When SnF2 (space group P4_12_12, #92) (initialized in the P212121 phase) is calculated with PET-OMAD-S (machine-learned potential), the V/N is 17.5 Å³/atom. Experimentally, SnF2 (P212121) has a volume of 18.11 Å³/atom (diffraction).
We ran MACE-MPA-0 (machine-learned potential) on HfNb5N6 (space group P-6m2, #187) and found that its V/N is 11.0 Å³/atom.
When ordered Mg0.5Zn0.5O (space group Pmc2_1, #26) is calculated with DFT (PBE), the V/N is 12.3 Å³/atom.
We ran r2SCAN meta-GGA on ordered PbSe0.5Te0.5 (space group R-3m, #166) and found that its V/N is 32.1 Å³/atom.
We ran DFT (PBEsol) on Ga2InBN4 (space group Pm) and found that its V/N is 10.8 Å³/atom.
We ran DFT (PBE) on HfSe2 (space group P42/nmc) and found that its V/N is 23.8 Å³/atom.
We ran SevenNet-0 (machine-learned potential) on YSc2Ga3N6 (space group P3m1) (at 9 GPa) and found that its V/N is 10.7 Å³/atom.
When NbCo2 (space group Fd-3m) is calculated with MACE-MPA-0 (machine-learned potential), the V/N is 12.8 Å³/atom. As measured, it has a volume of 12.95 Å³/atom (diffraction).
We ran GFN1-xTB (tight binding) on Mo6SbS8 (space group R-3, #148) ((0001) biaxial strain, ε = +3%) and found that its V/N is 19.3 Å³/atom.
We ran rev-vdW-DF2 on SnGe3S2Se2 (space group Pm, #6) and found that its V/N is 23.2 Å³/atom.
When CdSnSeTe (space group P4/mmm) is calculated with PET-MAD-S 1.6 (machine-learned potential), the V/N is 27.7 Å³/atom.
When ZrTiO4 (space group Pmmm) (+1% uniaxial strain along [001]) is calculated with DFT (PBE), the V/N is 12.0 Å³/atom.
We ran DFT (PBE) on Ca2N (space group R-3m, #166) and found that its V/N is 24.1 Å³/atom. In experiments on Ca2N (R-3m), the volume is 24.02 Å³/atom (298 K, diffraction).
When MgO ((001) biaxial strain, ε = -1.2%) is calculated with SCAN, the V/N is 9.1 Å³/atom. When unstrained MgO (Fm-3m) is measured, the volume is 9.33 Å³/atom (298 K, diffraction).
When Ho2MnGa10 (space group I4/mmm) is calculated with DFT (PBE), the V/N is 19.2 Å³/atom.
When Pd3Si2 (space group P-6m2, #187) is calculated with AM05, the V/N is 15.2 Å³/atom.
We ran r2SCAN+rVV10 on SnSe2 (space group P6_3/mmc, #194) and found that its V/N is 25.0 Å³/atom. In the lab, SnSe2 (P-3m1) shows a volume of 25.64 Å³/atom (diffraction).
When La2NiLiSb4 (space group P-4m2, #115) ((100) biaxial strain, ε = +1%) is calculated with MACE-MPA-0 (machine-learned potential), the V/N is 25.8 Å³/atom.
We ran DFT (PBE) on RDP (RbH2PO4) (space group I-42d, #122) and found that its V/N is 13.7 Å³/atom. As measured, RbH2PO4 (Fdd2) has a volume of 13.04 Å³/atom (diffraction).
We ran SevenNet-0 (machine-learned potential) on Ag2Cu2Al (space group I4mm, #107) ((001) biaxial strain, ε = -0.8%) and found that its V/N is 15.0 Å³/atom.
When Sr2TiZrO6 (space group P4/mmm, #123) is calculated with DFT-LDA, the V/N is 12.6 Å³/atom.
When Hf2SnSiO8 (space group I-4m2, #119) is calculated with SevenNet-l3i5 (machine-learned potential), the V/N is 12.2 Å³/atom.
When Li3Cd (space group Fm-3m, #225) is calculated with PET-OMAD-S (machine-learned potential), the V/N is 17.7 Å³/atom.
We ran rVV10 on rutile WO2 (space group P4_2/mnm, #136) (pressure: 2.5 GPa) and found that its V/N is 11.4 Å³/atom. Experimentally, WO2 (P21/c) at ambient pressure has a volume of 11.09 Å³/atom (diffraction).